How well do first-principles methods describe C3H8N4O2 (P21/c)?

### Volume
| source | value | notes |
|---|---|---|
| r²SCAN+rVV10 | 8.34 Å³/atom | calculated |
| measured | 9.07 Å³/atom | 293 K, diffraction |